r2SCAN run on ordered GeS0.25Se0.75 (space group #26) (remark: doubtful: it includes the strain energy of another functional's geometry) finished: heat of formation = -0.21 eV/atom
PBE run on Pt4Tl2Bi3I3 (space group #8) (remark: doubtful: it includes the strain energy of another functional's geometry) finished: heat of formation = -0.26 eV/atom
PBE run on HfZrO4 (space group I41/a) finished: heat of formation = -3.49 eV/atom
LDA run on TaMoAs2I2 (space group #8) (remark: doubtful: it includes the strain energy of another functional's geometry) finished: heat of formation = -0.28 eV/atom
r2SCAN+rVV10 run on Mo3Co3Sn2Si2 (space group Pm) finished: heat of formation = 0.00 eV/atom
PBE run on Sc5AlN6 (space group #12) finished: heat of formation = -1.74 eV/atom
PBEsol run on wurtzite ZnS (space group P63mc) finished: heat of formation = -0.83 eV/atom [expt.: ZnS (phase not stated): formation enthalpy -205.98 kJ/mol (298.15 K)]
r2SCAN run on M'-type yttrium tantalate (remark: doubtful: it includes the strain energy of another functional's geometry) finished: heat of formation = -3.60 eV/atom [expt.: formation enthalpy -2067 kJ/mol (M' monoclinic, powder, 298 K, oxide melt solution calorimetry with literature oxide enthalpies)]